formula; space group; system; method; remark; result; lab value
Mo3VS5Se3; Pm; neutral Mo vacancy (site 1 of 3), 24-atom cell; r²SCAN; -; DOS within ~0.4 eV of EF 0.429 states/eV per atom; -
Ni2ZrGe2; I4/mmm; Zn substituting for Ge, 1 in 10; HSE; -; DOS within ~0.4 eV of EF 0.440 states/eV per atom; -
W5Mo; No. 123; vanadium on the W site (site 3 of 3), sublattice concentration 1/20; BEEF-vdW; -; DOS within ~0.4 eV of EF 0.489 states/eV per atom; -
MgYCo4; F-43m; -; r2SCAN-L; -; "DOS within ~0.4 eV of EF 0.998 states/eV per atom; near-EF spin polarization -63.86 %; largest on-site spin moment 1.395 μB"; ordered moment = 1 μB (for Co, spontaneous magnetization per Co atom)
ZrTiSe4; P2/m; Hf substituting for Zr, 1 in 4; HSE06+D3(BJ); -; DOS within ~0.4 eV of EF 0.086 states/eV per atom; -
HfMn4Al; F-43m; Fe substituting for Mn, 1 in 16; r²SCAN; doubtful; "DOS within ~0.4 eV of EF 0.832 states/eV per atom; near-EF spin polarization -11.19 %; largest on-site spin moment 2.825 μB"; -
SrNi2Ga2; No. 67; Pd_Ni (5-fold site), sublattice concentration 1/12; vdW-DF3-opt2; -; DOS within ~0.4 eV of EF 0.595 states/eV per atom; -
ScTiGe; No. 129; -; r²SCAN; -; DOS within ~0.4 eV of EF 0.773 states/eV per atom; -
Hf3Zr3Nb2N8; No. 12; -; r2SCAN+SOC; -; DOS within ~0.4 eV of EF 0.314 states/eV per atom; -
ZrTi2NiSi4; Pm; -; rVV10; doubtful: the average over energy may be far from the value at the Fermi level itself, and can even change the other way; DOS within ~0.4 eV of EF 0.600 states/eV per atom; -
La3Ir2; No. 148; Ba_La (14-fold site), sublattice concentration 1/18; r2SCAN+SOC; -; DOS within ~0.4 eV of EF 0.726 states/eV per atom; -
Hf3RhCo2; P4/mmm; Al substituting for Co, 1 in 8; GGA-PBEsol; -; "DOS within ~0.4 eV of EF 0.870 states/eV per atom; near-EF spin polarization -0.84 %"; -
Fe7Co; No. 166; -; r2SCAN+rVV10; -; "DOS within ~0.4 eV of EF 0.610 states/eV per atom; near-EF spin polarization -52.18 %; largest on-site spin moment 2.861 μB"; -
MgScPt; P31m; Ag substituting for Mg, 1 in 9; r²SCAN; -; DOS within ~0.4 eV of EF 0.693 states/eV per atom; -
Ti2NbCo6Pt3; Pm; -; SOGGA11; -; DOS within ~0.4 eV of EF 0.957 states/eV per atom; -
Sc2Ir3In2; No. 8; -; HISS; -; DOS within ~0.4 eV of EF 0.456 states/eV per atom; -
orthorhombic Co2Si; -; -; MVS; -; "DOS within ~0.4 eV of EF 0.821 states/eV per atom; near-EF spin polarization -57.15 %; largest on-site spin moment 1.099 μB"; -
Pt2GaSi; No. 11; Ga_Si×, 32-site supercell; rev-vdW-DF2; -; DOS within ~0.4 eV of EF 0.246 states/eV per atom; -
LaPtSn2; No. 11; -; N12; -; DOS within ~0.4 eV of EF 0.448 states/eV per atom; -
Mg3La3AuIn2; No. 157; -; HISS; -; DOS within ~0.4 eV of EF 0.660 states/eV per atom; -
Ti5Mo3; Pmm2; -; GGA-PBEsol; -; DOS within ~0.4 eV of EF 1.433 states/eV per atom; -
TaW3S7Te; No. 156; S_i×, 36-site supercell; HSE12; doubtful: the cells may differ in a second way, such as a distortion that only some of them made, so their differences needn't come from the stated change; DOS within ~0.4 eV of EF 0.163 states/eV per atom; -
SrPdZnGa; No. 160; Ba_Sr, sublattice concentration 1/8; r²SCAN; -; DOS within ~0.4 eV of EF 0.429 states/eV per atom; -
Ta2Si; No. 140; Mg_Si, 12.5% Mg doping; r²SCAN; -; DOS within ~0.4 eV of EF 0.565 states/eV per atom; -
Ag2Cu7Al3; No. 44; Ag_Al× (next to 2 Ag and 10 Cu), 36-site supercell; HSEsol; -; DOS within ~0.4 eV of EF 0.237 states/eV per atom; -
UWB4; No. 65; Va_W×, 24-site supercell; GGA-PBEsol; -; "DOS within ~0.4 eV of EF 0.813 states/eV per atom; near-EF spin polarization 10.00 %; largest on-site spin moment 0.454 μB"; -
Sr2Mg4SnGe3; No. 115; Va_Mg× (site 3 of 3), 30-site supercell; rev-vdW-DF2; -; DOS within ~0.4 eV of EF 0.314 states/eV per atom; -
Ca2LaAl9; No. 12; Va_Ca×, 36-site supercell; r2SCAN+D4; -; DOS within ~0.4 eV of EF 0.435 states/eV per atom; -
BaIr2; No. 212; -; r²SCAN; -; DOS within ~0.4 eV of EF 0.596 states/eV per atom; -
Sc2Mn3Al; No. 166; Va_Al×, 24-site supercell; HSE; -; DOS within ~0.4 eV of EF 0.538 states/eV per atom; -
Ti2TaAlC2; No. 164; Cd_Al, 25% Cd doping; HSE; -; DOS within ~0.4 eV of EF 0.301 states/eV per atom; -
Ca2RuCuZn6; C2/m; -; MS-B86bl; -; DOS within ~0.4 eV of EF 0.416 states/eV per atom; -